[r²SCAN+U] SrPb3Mn4O4(BO3)4 (Pm): computed least direct gap = 1.36 eV
[r²SCANh] GaAl2P3 (Cmc21): computed band gap = 2.51 eV
[DFT-HSE06] NaAg(OH)2 (C2/m): volume = 11.4 Å³/atom
[DFT-r2SCAN] LiMgVO4 (Cmcm): computed least direct gap = 3.96 eV [measured: band gap = 3.43 eV (powder, UV-Vis diffuse reflectance)]